Calculated properties

compound & space group & case & functional & remark & result & experimental value \\
\hline
α-quartz silica & - & (11$\bar{2}$0) plane strained biaxially by +0.75% & PET-MAD-S 1.6 (machine-learned potential) & - & E$_{strained}$ − E$_{unstrained}$ 0.466 meV per atom; direction-averaged in-plane stress σ$_{ip}$ (positive for tension) 0.798 GPa & - \\
H$_4$GaNF$_4$ & No. 140 & - & DFT-LDA & - & volume per atom 8.3 Å^3/atom & - \\
WMoS$_4$ & No. 187 & +2% biaxial strain parallel to (0001), zero out-of-plane strain & DFT-LDA & - & lowest Γ-point phonon frequency excluding acoustic modes (imaginary reported as negative) 34.32 cm-1 & - \\
TaSn$_3$Se$_8$ & No. 10 & (010) plane strained biaxially by +1% & PBE+D3(BJ) & - & volume per atom 25.5 Å^3/atom & - \\
LaScO3 & R-3c & at 6 GPa & DFT-LDA & - & change in cell volume -3.140 % & - \\
BaPbTi$_2$O$_6$ & No. 38 & +1.5% biaxial strain parallel to (001), zero out-of-plane strain & HSE03 & - & theoretical band-gap energy 3.38 eV & - \\
CuAlOSe & No. 25 & - & PBE+D3(BJ) & doubtful & density of states within about 0.2 eV of the Fermi energy 0.418 states/eV per atom & - \\
Co$_3$PtSi$_4$ & No. 146 & - & GFN1-xTB (tight binding) & - & volume per atom 12.6 Å^3/atom & - \\
ZrTiSn2Te8 & P2/m & - & r²SCAN+rVV10 & - & theoretical band-gap energy 0.00 eV & - \\
Zn$_5$SSe$_4$ & No. 160 & +1% biaxial strain parallel to (0001), zero out-of-plane strain & DFT (PBEsol) & - & mean distance to the closest neighbouring atom 2.415 Å; min. S–1NN distance 2.329 Å; d$_{max}$ from S to its first coordination shell 2.396 Å & - \\
Hg$_2$MgSTe$_2$ & No. 44 & +1% axial strain in the [100] direction & DFT-LDA & - & E$_{strained}$ − E$_{unstrained}$ 0.373 meV per atom; uniaxial normal stress (compression negative) 0.439 GPa & - \\
zinc blende aluminum arsenide & - & - & MS2 & - & formation enthalpy -0.60 eV per atom & formation enthalpy -116.3 kJ/mol (298.15 K) \\
VSiC$_2$ & No. 156 & +1.6% biaxial strain parallel to (0001), zero out-of-plane strain & PET-OMAD-S (machine-learned potential) & - & E$_{strained}$ − E$_{unstrained}$ 8.316 meV per atom; direction-averaged in-plane stress σ$_{ip}$ (positive for tension) 7.450 GPa & - \\
Zn$_5$S$_3$Te$_2$ & No. 5 & +3% axial strain in the [010] direction & HSE06@PBE & - & theoretical band-gap energy 2.44 eV & - \\
fcc palladium & - & - & DFT (PBEsol) & - & density of states within about 0.2 eV of the Fermi energy 2.117 states/eV per atom; average v$_F$ 2.959 10⁵ m/s; polycrystalline shear modulus in the Voigt-Reuss-Hill approximation 53.11 GPa; Hill-averaged Young's modulus 146.6 GPa; elastic stiffness constant C$_{11}$ 245.4 GPa; elastic stiffness constant C$_{12}$ 184.1 GPa & shear modulus 43.6 GPa (fcc), Young's modulus 115 GPa (fcc, 293 K, static), C11 227 GPa (single crystal), C12 176.04 GPa (single crystal, 300 K) \\
indium oxyfluoride (InOF) & No. 70 & - & DFT (PBEsol) & doubtful: it includes the strain energy of another functional's geometry & formation enthalpy -2.04 eV per atom & - \\
Rb$_2$Pd$_3$Te$_4$ & No. 70 & - & PET-MAD-S 1.6 (machine-learned potential) & - & polycrystalline shear modulus in the Voigt-Reuss-Hill approximation 7.50 GPa; Hill-averaged Young's modulus 19.41 GPa; ν (Hill average) 0.294; polycrystalline longitudinal sound velocity 2.115 km s⁻¹; v$_t$ (polycrystal) 1.143 km s⁻¹; Debye temperature derived from elastic moduli 119.4 K & - \\
R-niobium pentoxide & No. 12 & - & DFT (PBEsol) & - & conduction-band effective mass 0.57 m_0 & Nb2O5 (α): electron mass 4 m_e (oxygen-deficient, n-type, Seebeck effect) \\
LuF3 & P-3c1 & +3.6% uniaxial strain along [0001] & DFT (PBEsol) & doubtful & directionally averaged hole effective mass (harmonic mean) 3.106 m_0; E$_{strained}$ − E$_{unstrained}$ 7.865 meV per atom & - \\
Li6O2ClBr & P4/mmm & - & PBEsol+D3(BJ) & - & incompressibility 58 GPa & - \\
CoPdSi$_2$ & No. 4 & - & PET-OMat-S (machine-learned potential) & - & volume per atom 12.6 Å^3/atom & - \\
TbMn$_4$Co$_5$Ge$_4$ & No. 140 & - & DFT (PBE) & - & a 8.029 Å; lattice parameter c 11.74 Å & - \\
B$_4$N$_3$As & No. 38 & - & r²SCAN+rVV10 & - & volume per atom 11.0 Å^3/atom & - \\
W$_2$MoIrO$_8$ & No. 35 & - & AM05 & - & volume per atom 11.0 Å^3/atom & - \\
cubic Li$_2$RbSb & Fm-3m & - & PBE+D4 & - & incompressibility 25 GPa & - \\
GaN$_5$O$_{14}$ & No. 82 & - & r²SCAN+D3(BJ) & - & volume per atom 12.1 Å^3/atom & GaN5O14 (C2): volume 12.78 Å³/atom (173 K, diffraction) \\
Cs$_2$TlBiBr$_6$ & No. 225 & (001) plane strained biaxially by -2.4% & DFT (PBE) & - & ρ 4.533 g/cm3; mean distance to the closest neighbouring atom 3.140 Å; min. Br–1NN distance 2.842 Å; d$_{max}$ from Br to its first coordination shell 3.203 Å; out-of-plane strain ε$_⊥$ for the (001) orientation 0.717 % & - \\
InB4As5 & R3m & - & GFN1-xTB (tight binding) & - & volume per atom 14.9 Å^3/atom & - \\
NbPCl & No. 160 & - & LAK & - & theoretical band-gap energy 0.00 eV & - \\
CrWN$_2$ & No. 189 & - & DFT (PBEsol) & - & formation enthalpy -0.57 eV per atom & - \\
Mo$_2$Co & No. 225 & - & MS2 & not the ground state & density of states within about 0.2 eV of the Fermi energy 0.952 states/eV per atom; average v$_F$ 4.385 10⁵ m/s; spin polarization P close to the Fermi level -18.81 % & - \\
CsRbAgAuCl$_6$ & No. 216 & - & r2SCAN meta-GGA & - & formation enthalpy -1.25 eV per atom & - \\